Calculated properties

According to PBE, monoclinic Hf5N5O2 [No. 12] has an average DOS within approximately ±0.4 eV of the Fermi level of 0.112 states/eV per atom.
Measurements on AgGaO2 (Pna21) find a volume of 13.59 Å³/atom (293 K, diffraction). At the vdW-DF-cx level, 2H-silver gallate shows an average volume per atom of 12 A^3/atom.
According to rVV10, orthorhombic WRe3O12 [No. 25] (remark: doubtful) has an average DOS within approximately ±0.4 eV of the Fermi level of 0.363 states/eV per atom.
At the LDA level, orthorhombic GeO (germanous oxide) [No. 64] shows a m_h* (harmonic average over directions) of 1.012 mₑ.